Calculated properties

LaPdRuY (space group F-43m, #216); r²SCAN+SOC; average volume per atom: 21.9 Å3/atom
Ir5Nb (space group P2/m, #10); r²SCAN+rVV10; average volume per atom: 14.5 Å3/atom
Pt2ScZn (space group P63/mmc, #194); DFT (PBEsol); average volume per atom: 16.7 Å3/atom
In2S4Zn (space group P-42m, #111); HSE06 hybrid DFT; average volume per atom: 24.3 Å3/atom [lab value: In2S4Zn (R3m): volume = 22.65 Å³/atom (diffraction)]
Mg2Zr2Ti (space group I4/mmm); PET-MAD-S 1.6 (machine-learned potential); average volume per atom: 21.8 Å3/atom
Ba3LaS4 (space group P2/c, #13); r2SCAN meta-GGA; average volume per atom: 30.7 Å3/atom
ZrSHBr (space group R3m); rev-vdW-DF2; average volume per atom: 17.9 Å3/atom
MgCd3HgSeTe4 (space group Cm); r2SCAN meta-GGA; average volume per atom: 33.7 Å3/atom